Calculated properties

formula, space group, system, method, remark, result, lab value
Mn2Co4SiSb, "R-3m, no. 166", -, DFT (LDA), doubtful, lattice constant c 19.86 Å, -
Ga3P2As, "P3m1, no. 156", +0.75% [0001] uniaxial strain, GFN1-xTB (tight binding), -, "energy relative to the unstrained cell 0.436 meV/atom; uniaxial stress, positive in tension 0.847 GPa", -
SrCdS2O8, "Amm2, no. 38", lattice parameters set to CaCdS2O8 values, DFT-PBEsol, -, calculated smallest direct gap 3.828 eV, -
Li2NiOF2, P4/nmm, -, PBE+U, -, net moment 0.00 μB per atom, -
Cu2Al3, "P-3m1, no. 164", ε_biax = -0.8% in the (0001) plane, EAM (force field), without LO-TO splitting, top optical phonon 307 cm⁻¹, -
Si2CGe, "R3m, no. 160", ε_biax = -0.5% in the (0001) plane, PET-OMat-S (machine-learned potential), -, volume 15.2 Å³ per atom, -
MgZnO2, "R-3m, no. 166", "+2% strain along [1-100], no Poisson relaxation", PET-OMAD-S (machine-learned potential), -, "energy relative to the unstrained cell 3.572 meV/atom; uniaxial stress, positive in tension 5.743 GPa", -
KI, -, "sheet, on the lattice of TlI", DFT-PBEsol, -, lowest optical phonon at the zone centre (negative if imaginary) 23.92 cm⁻¹, -
Heusler Ru2HfSn, Fm-3m, -, DFT-r2SCAN, -, bulk modulus 221 GPa, -
AsNbO4, "P-4m2, no. 115", -, MACE-MPA-0 (machine-learned potential), -, lowest optical phonon at the zone centre (negative if imaginary) -158.9 cm⁻¹, -
cinnabar-type HgTe, -, -, r2SCAN+D4, doubtful: it includes the strain energy of another functional's geometry, energy of formation -0.14 eV per atom, "HgTe (cubic, F-43m): formation enthalpy -32.2 kJ/mol (298 K)"
hexagonal ZnS, -, -, PBE+D3(BJ), without LO-TO splitting, top optical phonon 341 cm⁻¹, "ZnS (F-43m): highest zone-centre phonon 277.5 cm⁻¹ (16 K, Raman scattering)"
MnFePtNi, "P4mm, no. 99", -, DFT-PBEsol, -, volume 12.6 Å³ per atom, -
Ga3Al2InN3P3, P31m, -, PET-MAD-S 1.6 (machine-learned potential), -, elastic constant C44 52.18 GPa; Poisson's ratio (Hill average) 0.269; Vickers hardness (empirical estimate) 9.533 GPa; longitudinal speed of sound in a polycrystal 6.683 km/s; transverse speed of sound in a polycrystal 3.755 km/s; elastic Debye temperature 495.2 K, -
TmFe2In, "Fm-3m, no. 225", -, PET-OMat-S (machine-learned potential), -, bulk modulus 54 GPa, -
HgCdSb, F-43m, -, DFT-PBEsol, -, density 9.068 g/cm³; mean distance to the nearest neighbour 2.957 Å; lattice constant a 6.829 Å; mean distance from the Hg site to its 8 nearest neighbours 2.957 Å, -
SnGeC14, Amm2, -, SevenNet-0 (machine-learned potential), -, volume 7.1 Å³ per atom, -
HfTi3O8, "C2/m, no. 12", -, HSEsol, -, calculated band gap 3.36 eV, -
InZnSiN3, "Cc, no. 9", ε_biax = +2.4% in the (001) plane, DFT-PBEsol, -, "energy relative to the unstrained cell 14.10 meV/atom; mean in-plane stress, positive in tension 7.809 GPa", -
Ga3AlAs4, "Cm, no. 8", ε_biax = +1% in the (001) plane, DFT-PBEsol, -, lowest optical phonon at the zone centre (negative if imaginary) 61.03 cm⁻¹, -
Bi2In2Se3TeS2, -, 2D sheet, DFT-PBE, -, mean distance to the nearest neighbour 2.705 Å; height between the outermost atoms 7.221 Å; lattice constant a 4.056 Å; lattice constant b 7.248 Å; mean distance from the In site to its 6 nearest neighbours 2.970 Å, -
Sr2SnPbO6, "P4/mmm, no. 123", -, DFT-PBE, -, lattice constant a 4.195 Å; lattice constant c 8.404 Å; density 6.705 g/cm³; mean distance to the nearest neighbour 2.241 Å; shortest distance from Sr to its first shell of neighbours 2.917 Å; longest distance from Sr to its first shell of neighbours 3.022 Å, -
GaB5N6, P-62m, "-2.4% biaxial strain in the (11-20) plane, other dimensions held", DFT (LDA), -, hole mass (harmonic mean over directions) 0.914 m_e, -
ZnTe, P6422, -, revPBE, -, volume 28.0 Å³ per atom, ZnTe (F-43m): volume 28.08 Å³/atom (diffraction)
NiAs-type FeTe, -, +1% [0001] uniaxial strain, DFT-PBE, -, net moment 0.75 μB per atom, -
Fe2Ni2N, "Cmmm, no. 65", -, DFT-PBE, doubtful: it includes the strain energy of another functional's geometry, energy of formation 0.03 eV per atom, -
PtP2, "C2/c, no. 15", -, DFT-r2SCAN, -, volume 16.9 Å³ per atom, PtP2 (Pa-3): volume 15.40 Å³/atom (diffraction)
TaNb3P4, "C2, no. 5", -, r2SCAN+rVV10, -, volume 15.9 Å³ per atom, -
bcc Si, "Im-3m, no. 229", -, LAK, -, density of states within about 0.4 eV of the Fermi level 0.431 states/eV per atom, -
Cd3Bi2S2Cl8, "C2/m, no. 12", -, LDA (VWN), -, hole mass (harmonic mean over directions) 1.684 m_e, -
Ru4GeSi3, "R3, no. 146", -0.75% [0001] uniaxial strain, DFT-PBE, -, "energy relative to the unstrained cell 0.773 meV/atom; uniaxial stress, positive in tension -2.350 GPa", -
K2TaNbO6, "P4/mmm, no. 123", "+4.5% strain along [100], no Poisson relaxation", DFT-PBEsol, -, calculated smallest direct gap 1.889 eV, -